Compound & Space group & Case & Functional & Remark & Result & experiment \\
\hline
Sc$_2$RuCo & P4/mmm & - & PET-OMat-S (machine-learned potential) & - & elastic constant C44 41.24 GPa; Poisson's ratio (Hill average) 0.323; longitudinal speed of sound in a polycrystal 5.390 km/s; transverse speed of sound in a polycrystal 2.758 km/s; elastic Debye temperature 365.7 K & - \\
In$_5$P$_4$As & C2/m & - & DFT (r2SCAN) & - & density of states within about 0.4 eV of the Fermi level 0.463 states/eV per atom & - \\
Al$_3$N$_2$P & Cm & neutral missing N atom (site 4 of 4), calculated in a cell of 36 atoms & DFT (r2SCAN) & - & mean outward shift of the defect site's first shell of neighbours 0.186 Å; largest shift of a host atom 0.800 Å & - \\
IrIn$_2$ & Fm$\bar{3}$m & (110) facet, film 8.9 angstroms in thickness & hybrid DFT (HSE06) & doubtful & density of states within about 0.2 eV of the Fermi level 0.389 states/eV per atom & - \\
awaruite (FeNi$_3$) & - & - & DFT (PBEsol) & - & volume 10.6 Å³ per atom & volume 11.14 Å³/atom (diffraction) \\
Zn2SnGeN4 & Pc & - & DFT (r2SCAN) & - & volume 12.4 Å³ per atom & - \\
Ti$_2$In$_2$N & R$\bar{3}$m & (10$\bar{1}$1) facet, film 8.1 angstroms in thickness & HISS & - & work function 3.48 eV & - \\
ZrWO4 & I41/amd & - & GAM & - & density of states within about 0.4 eV of the Fermi level 0.729 states/eV per atom & - \\
Nb$_3$TeCl$_7$ & P$\bar{3}$m1 & ultrathin sheet, 1-layer slab & DFT (LDA) & - & electron effective mass 1.98 electron masses & - \\
Pb2CdSeTe2 & P3m1 & (11-20) surface, 6.6 Å film & DFT (PBEsol) & - & surface energy 0.41 J/m² & - \\
SrCaPtAu & F-43m & (110) surface, 10.2 Å film & DFT (r2SCAN) & - & mean distance to the nearest neighbour 2.960 Å; distance between the film's outermost nuclei 8.655 Å; shortest distance between two atoms 2.894 Å & - \\
TaRu$_2$Ge & I4/mmm & (100) facet, film 4.1 angstroms in thickness & r2SCAN+SOC & - & surface energy 2.33 J/m² & - \\
Mg6VCrO8 & P4/mmm & neutral Mg vacancy (site 1 of 3), 32-atom cell & hybrid DFT (HSE06) & - & density of states within about 0.4 eV of the Fermi level 0.069 states/eV per atom; spin polarisation near the Fermi level -12.14 %; net spin moment of the cell 0.719 μB; largest spin moment on one atom 2.815 μB & - \\
Ga$_3$AlSb$_4$ & Amm2 & Te incorporated on the Sb sublattice (next to 4 Ga), site fraction 1/16 & DFT (PBEsol) & doubtful & substitution energy 0.30 eV & - \\
ScPt$_2$Si & Cmcm & (110) facet, film 6.9 angstroms in thickness & DFT (r2SCAN) & - & mean distance to the nearest neighbour 2.506 Å; distance between the film's outermost nuclei 5.516 Å; shortest distance between two atoms 2.360 Å & - \\
BaVSn2F8 & P-1 & (010) surface, 16.5 Å film & r2SCAN+D3(BJ)-ATM & - & largest spin moment on one atom 2.405 μB & - \\
stannite-type Cu$_2$CdSnTe$_4$ & - & P incorporated on the Te sublattice, site fraction 1/16 & WC & doubtful: it includes the strain energy of another functional's geometry & substitution energy 0.42 eV & - \\
Ba2Pt3 & Cmce & - & PET-OMAD-S (machine-learned potential) & - & volume 24.5 Å³ per atom & - \\
Y$_4$AlSe$_2$ & Cmcm & (010) facet, film 13.2 angstroms in thickness & hybrid DFT (HSE06) & - & calculated band gap 0.00 eV & - \\
MgPbSn4Se6 & P2/m & neutral Se vacancy (site 2 of 4), 24-atom cell & DFT (r2SCAN) & - & calculated widest gap near the Fermi level 0.342 eV; calculated gap between filled and empty levels 0.342 eV & - \\
Ta$_5$Ni$_8$ & R$\bar{3}$m & - & DFT (r2SCAN) & - & formation energy -0.22 eV per atom & - \\
BaAg$_5$Zn$_2$ & Immm & - & DFT (PBEsol) & - & density of states within about 0.2 eV of the Fermi level 0.429 states/eV per atom; shear modulus (Hill average) 17.84 GPa; Young's modulus (Hill average) 49.12 GPa; Poisson's ratio (Hill average) 0.377; longitudinal speed of sound in a polycrystal 3.300 km/s; transverse speed of sound in a polycrystal 1.467 km/s & - \\
CdHg$_4$ZnS$_6$ & Cm & - & hybrid DFT (HSE06) & - & volume 24.8 Å³ per atom & - \\
La$_4$AuAg$_2$Ga & R$\bar{3}$m & - & sX-LDA & - & calculated band gap 0.00 eV & - \\